Calculated properties

ZrVCu2Sn4 in P4mm / r²SCAN / volume: 18.9 Å³/atom
HgCl₂ in Pnma / HSE06+D3 / lattice constant a: 12.86 Å / lattice constant c: 4.425 Å / density: 5.134 g/cm³ / mean distance to the nearest neighbour: 2.293 Å / shortest distance from Hg to another atom: 2.291 Å; vs lab value: a = 12.776, b = 5.986, c = 4.333 Å (on the paper's own axes), density = 5.6 g/cm³ (orthorhombic, 298 K)